First-principles data

* Hf₂Sn₂PtSe₁₀ (hafnium tin platinum selenide), nanosheet: r²SCAN+D3(BJ) valence band maximum below the vacuum level 6.03 eV
* MgZn3SeTe3 (Cm), (010) surface, 8.5 Å film: r2SCAN valence band maximum below the vacuum level 5.75 eV
* KNa₂P (potassium sodium phosphide) (Fm-3m), (110) facet, 10.1 Å film: r2SCAN valence band maximum below the vacuum level 2.60 eV
* PtTeSe₄ (P-1), nanosheet, 2 layers: LDA valence band maximum below the vacuum level 5.35 eV
* GeSe (R-3m), nanosheet, 3 layers: HSE06 (remark: doubtful) valence band maximum below the vacuum level 4.04 eV [measured: GeSe (orthorhombic (GeS-type, Pnma)): ionisation energy = 5.47 eV (photoemission)]
* CaSnO3 (Cmcm), (110) surface, 9.0 Å film: r2SCAN valence band maximum below the vacuum level 5.92 eV [measured: CaSnO3 (Pnma): ionisation energy = 8.207 eV (film, 17 nm, in situ UPS)]
* FeIn2S4 (I-42m), (101) surface, 14.8 Å film: HSE06 valence band maximum below the vacuum level 6.30 eV
* KCO₂H(100) surface (Cmcm), 11.7 Å film: PBEsol valence band maximum below the vacuum level 6.80 eV
* Ca2CdAsSb (Cmc21), (100) surface, 6.6 Å film: HSEsol valence band maximum below the vacuum level 4.38 eV
* Cu₂GeS₂Te(100) surface (Imm2), 3.9 Å film: HSE06 valence band maximum below the vacuum level 5.44 eV
* MgCdTe2 (Pmn21), (110) surface, 11.9 Å film: vdW-DF-cx valence band maximum below the vacuum level 5.64 eV
* Mg6S5Se (C2/m), (010) surface, 5.5 Å film: LDA valence band maximum below the vacuum level 4.86 eV
* ordered Zr₀.₅Ti₀.₅Se₂ (C2/m), nanosheet, 2 layers: HSE06+D3(BJ) (remark: doubtful: this k-mesh is coarse for a metal) valence band maximum below the vacuum level 5.76 eV
* ordered Ba₀.₂₅Sr₀.₇₅S(110) surface (P4/mmm), 6.1 Å film: HSE06 valence band maximum below the vacuum level 4.88 eV
* CdCaBaPAs(010) surface (Cmc2₁), 8.6 Å film: HSE12s valence band maximum below the vacuum level 2.52 eV
* ordered Si₀.₅Sn₀.₅(001) surface (P4₃22), 5.9 Å film, hydrogen-capped: HSE06 valence band maximum below the vacuum level 5.57 eV